Simulation summary

Ir2SbAsSe2 in P21 was studied in PET-OMAD-S (machine-learned potential), where its volume per atom equals 18.6 Å³ per atom.
Cs2SeF2Cl4 in I4/mmm, no. 139 was studied in r2SCAN+SOC, where its volume per atom equals 29.1 Å³ per atom.
Within DFT (PBEsol), PbMg3SeTe3 in Pmm2, no. 25 (remark: doubtful: two programs disagree under PBEsol) is found to have a volume per atom of 34.5 Å³ per atom.
Within DFT (PBEsol), IrPd3Al4 in P4/mmm is found to have a volume per atom of 13.9 Å³ per atom.
AuCd-type MoPt was studied in AM05, where its volume per atom equals 14.8 Å³ per atom.
Within rVV10, Sn4ZrS9Te in P3m1, no. 156 is found to have a volume per atom of 24.4 Å³ per atom.
CsRb2ReO4 in I-4, no. 82 (ε_biax = +2.4% in the (001) plane) was studied in DFT (PBEsol), where its volume per atom equals 21.9 Å³ per atom.
zinc blende GaAs was studied in hybrid DFT (HSE06), where its volume per atom equals 22.9 Å³ per atom. When it is measured, the volume is 22.59 Å³/atom (diffraction).